First-principles data

## magnesium aluminum oxide spinel (space group Fd-3m, cubic), on the r2SCAN structure
HSE06 with spin-orbit coupling results
theoretical band gap: 7.18 eV

## Ag2KPS4 (space group I-42m, tetragonal)
DFT (PBEsol) results
theoretical band gap: 1.19 eV
expt.: optical gap = 2.92 eV (at an unstated temperature, from a Tauc plot)

## Mg7Si4O16H2 (space group C2, monoclinic)
rev-vdW-DF2 results
theoretical band gap: 4.44 eV

## SnCdNa2S4 (space group C2, monoclinic)
HSE06 hybrid DFT results
theoretical band gap: 3.08 eV

## stibnite antimony(III) sulfide, on the r2SCAN+rVV10 structure
G0W0@r²SCAN results
theoretical band gap: 1.92 eV
expt.: band gap = 1.7 eV (0 K)

## alpha-MnMoO4 (space group C2/m)
r2SCAN meta-GGA results
theoretical band gap: 1.87 eV

## spinel cadmium thioindate, on the r2SCAN structure
r²SCANh results
theoretical band gap: 2.34 eV
expt.: band gap = 2.35 eV (single crystal, room-temperature optical absorption)

## lithiophilite (LMP)
r²SCAN0 results
theoretical band gap: 6.67 eV

## Sc2Cu2Sr3O5S2 (space group I4/mmm, tetragonal)
revTPSS results
theoretical band gap: 1.86 eV
expt.: optical gap = 3.1 eV (at an unstated temperature)

## spinel ZnGa2O4 (space group Fd-3m), on the r2SCAN structure
G0W0@r²SCAN results
theoretical band gap: 4.97 eV

## rock-salt strontium monotelluride
HSEsol results
theoretical band gap: 2.32 eV
expt.: smallest direct gap = 3.6 eV (optical spectroscopy)

## stannite-type CZGSe
HSE06 hybrid DFT results
theoretical band gap: 0.88 eV
expt.: Cu2ZnGeSe4 (tetragonal): band gap = 1.63 eV

## Ga4SnS7 (space group Pc), on the r2SCAN structure
PBEsol with ACBN0's U's results
theoretical band gap: 2.78 eV
expt.: band gap = 3.1 eV (monoclinic)

## hexagonal perovskite Nb4Ba5O15, on the r2SCAN structure
G0W0@PBE results
theoretical band gap: 4.43 eV
expt.: band gap = 3.85 eV (layered perovskite)

## SrHI3O9 (space group P2_1/c, monoclinic)
HSE06, corrected for spin-orbit coupling results
theoretical band gap: 4.68 eV

## RbPSe6 (space group Pca2_1, orthorhombic), on the r2SCAN+rVV10 structure
HSE06 hybrid DFT results
theoretical band gap: 2.68 eV

## CsAg5Te3 (space group P42/mnm), on the r2SCAN+rVV10 structure
G0W0@HSE06 results
theoretical band gap: 0.72 eV

## fayalite (ferrous orthosilicate)
optB86b-vdW results
theoretical band gap: 0.00 eV

## Sn2BaS5 (space group Pccn, orthorhombic), on the r2SCAN+rVV10 structure
PBE0 results
theoretical band gap: 3.18 eV
expt.: Sn2BaS5 (orthorhombic): band gap = 2.35 eV (single crystal, approximate value)

## CuSO4·5H2O (space group P-1)
r²SCANh results
theoretical band gap: 3.34 eV

## TlAsS2 (space group P21/c), on the r2SCAN+rVV10 structure
HSE06 hybrid DFT results
theoretical band gap: 2.20 eV
expt.: band gap = 2.25 eV (lorandite, single crystal, polarized optical spectroscopy)

## barium nickel tantalate (space group P-3m1, trigonal)
r²SCAN, corrected for spin-orbit coupling results
theoretical band gap: 3.12 eV

## rhombohedral B4C (space group R-3m)
vdW-DF-cx results
theoretical band gap: 1.51 eV
expt.: band gap = 2.09 eV (boron carbide, exact stoichiometry not stated; later revised value)

## Tl3AsS4 fangite, on the r2SCAN+rVV10 structure
HISS results
theoretical band gap: 2.44 eV
expt.: band gap = 1.8 eV

## Tl2TeI6 (space group P2_1/c, monoclinic), on the r2SCAN+rVV10 structure
LC-ωPBE results
theoretical band gap: 5.96 eV
expt.: optical gap = 1.47 eV (optical)

## B1 lead(II) telluride
HSE06 hybrid DFT results
theoretical band gap: 1.17 eV
expt.: band gap = 0.32 eV (rock salt, 300 K, earlier experiment)

## cubic BZO, on the r2SCAN structure
r²SCAN0 results
theoretical band gap: 5.83 eV
expt.: band gap = 5.3 eV (cubic perovskite)

## V4Ag11KO16 (space group Pbca, orthorhombic), on the r2SCAN structure
r²SCAN0 results
theoretical band gap: 3.06 eV

## AgAlTe2 (space group I-42d), on the r2SCAN+rVV10 structure
PBE0 results
theoretical band gap: 2.74 eV
expt.: band gap = 2.2 eV (chalcopyrite)

## WNa3O4Cl (space group P4/nmm, tetragonal)
rev-vdW-DF2 results
theoretical band gap: 4.58 eV

## Rb2Zn3(SeO3)4 (space group P21/c), on the r2SCAN structure
G0W0@r²SCAN results
theoretical band gap: 7.04 eV

## double perovskite AgTlCs2Br6
vdW-DF3-opt2 results
theoretical band gap: 0.00 eV
expt.: band gap = 0.95 eV (double perovskite, direct, parity-forbidden transition)